{"formula": "damiaoite (PtIn2)", "xc": "r2SCAN", "V/N [Å3/atom]": 21.9, "measured": "volume = 21.48 Å³/atom (diffraction)"}
{"formula": "hafnium zirconium nitride (Hf2ZrN4)", "sg": "Pnma, #62", "case": "(001) surface", "xc": "r2SCAN+rVV10", "E_surf [J/m²]": 1.76}
{"formula": "Cs2Te5", "sg": "Cmcm", "xc": "r2SCAN+rVV10", "formation energy per atom [eV per atom]": -0.69}
{"formula": "iron gallium oxide (Fe9Ga7O24)", "sg": "P1, #1", "xc": "r2SCAN", "ρ [g/cm³]": 5.48, "energy above the convex hull of competing phases [meV atom⁻¹]": 20, "cohesive energy of the solid [eV per atom]": 5.09}